compound & symmetry & case & theory & result & observed \\
\hline
orthorhombic Ruddlesden–Popper La$_4$Ni$_3$O$_{10}$ & Cmce, No. 64 & - & r2SCAN+U & lattice constant a 5.423 Å; lattice constant b 27.914 Å; lattice constant c 5.519 Å & a = 5.413, b = 27.96, c = 5.462 Å (diffraction, on the paper's own axes) \\
rock-salt TmTe & Fm-3m & 4f electrons in the valence & PBEsol+U & lattice constant a 6.272 Å & a = 6.354 Å (rocksalt) \\
EuPO$_4$ & P2$_1$/c, No. 14 & - & PBE & lattice constant a 6.436 Å; lattice constant b 7.008 Å; lattice constant c 8.145 Å; cell angle β 125.87 degrees & b = 6.864 Å (powder X-ray diffraction, on the paper's own axes) \\
TlPbI$_3$ & Cmcm, No. 63 & - & PBE0 & volume 42.9 Å³ per atom & volume = 40.81 Å³/atom (diffraction) \\
K$_2$SiO$_3$ & P2$_1$/c, No. 14 & - & LDA & volume 15.7 Å³ per atom & volume = 16.80 Å³/atom (diffraction) \\
inyoite (CaB$_3$O$_3$(OH)$_5$·4H$_2$O) & - & - & B3LYP & lattice constant a 8.502 Å; lattice constant b 12.339 Å; lattice constant c 10.734 Å; cell angle β 113.81 degrees & - \\
Ta & Im-3m & - & HSE06 & elastic constant C33 275 GPa; elastic constant C44 82.5 GPa; elastic constant C66 82.5 GPa & C44 = 82.5 GPa (bcc, 298 K) \\
YCrO4 & I41/amd & - & SCAN & spin moment of Cr 0.80 μB & - \\
TiS$_3$ & P2$_1$/m, No. 11 & - & rVV10 & lattice constant a 5.046 Å; lattice constant b 3.440 Å; lattice constant c 8.857 Å; cell angle β 96.86 degrees & a = 4.948, b = 3.379, c = 8.748 Å (single crystal, single-crystal X-ray diffraction, on the paper's own axes) \\
NbN & Fm$\bar{3}$m, No. 225 & - & r²SCAN & elastic constant C33 703 GPa; elastic constant C44 73.7 GPa; elastic constant C66 73.7 GPa & C44 = 117 GPa (295 K, neutron scattering) \\
antifluorite K2Se & Fm-3m & - & HSE06 & volume 38.1 Å³ per atom & volume = 37.69 Å³/atom (diffraction) \\
monoclinic HfO$_2$ & P2$_1$/c, No. 14 & on the r2SCAN structure & G₀W₀@PBE & calculated band gap 5.94 eV & band gap = 5.7 eV (monoclinic) \\